Simulation summary

Q: What does GGA-PBEsol give for TaVS5 [I4mm, No. 107]?
A: The DOS within ~0.2 eV of EF is 0.600 states/eV per atom.

Q: What does GGA-PBE give for NiCu3 [Pmmm, No. 47]?
A: The largest Cu–ligand distance in the first coordination shell is 2.594 angstrom.

Q: What does PBE+D3(BJ) give for 2H-lead iodide [P-3m1, No. 164] (-1.2% equibiaxial strain in (0001))?
A: The volume per atom is 41.3 Å^3/atom.
In experiments on unstrained PbI2 (P-3m1), the volume is 41.79 Å³/atom (diffraction).

Task: estimate the GGA-PBEsol result for KLuS2 (potassium lutetium sulfide) [R-3m, No. 166].
Answer: electron effective mass 0.48 m_e

Task: estimate the r2SCAN meta-GGA result for CaAl2ZrO6 [P4/mmm] (on the lattice of SrAl2ZrO6).
Answer: reciprocal of the direction-averaged inverse hole effective mass 0.811 m_e

Q: What does GGA-PBEsol give for ilmenite-type lithium niobate [R-3, No. 148] (-1.5% equibiaxial strain in (0001))?
A: The a-axis lattice constant is 5.115 angstrom, the unit-cell parameter c is 14.23 angstrom, the ρ is 4.567 g/cc, the mean NN distance is 1.922 angstrom, the minimum distance from Li to its nearest neighbors is 2.098 angstrom and the largest Li–ligand distance in the first coordination shell is 2.213 angstrom.
In the lab, unstrained LiNbO3 (R-3) shows a = 5.212, c = 14.356 Å (powder, Powder X-ray Rietveld refinement). In the lab, unstrained LiNbO3 (trigonal 3m, R3c) shows a density of 4.64 g/cm³ (single crystal).

Task: estimate the revPBE result for CaMgS2 [R-3m, No. 166].
Answer: calculated bandgap energy 2.91 eV

Task: estimate the PBE+D3(BJ) result for TaWSe4 [P-3m1, No. 164] (uniaxial strain ∥ [1-100]: +1.6%).
Answer: avg. transverse strain εT -0.279 %

Q: What does GGA-PBE give for PbSnSTe [R3m, No. 160] (pressure: 0.5 GPa)?
A: The lowest zone-centre optic mode frequency (negative when imaginary) is 17.55 cm⁻¹.

Q: What does SevenNet-l3i5 (machine-learned potential) give for Li2InSn [Fm-3m, No. 225] (using the Li2InPb cell parameters) (remark: without LO-TO splitting)?
A: The maximum zone-center phonon frequency (no LO-TO splitting) is 218 cm⁻¹.

Q: What does GGA-PBE give for LiScSTe [Pmm2, No. 25] (-3% equibiaxial strain in (001))?
A: The E(ε) − E(0) is 15.85 meV per atom and the half-trace of the in-plane stress tensor (compression negative) is -3.820 GPa.

Q: What does DFT-LDA give for LiZr4N4Cl4 [R-3m, No. 166] (+1.5% equibiaxial strain in (0001))?
A: The DOS within ~0.4 eV of EF is 0.151 states/eV per atom.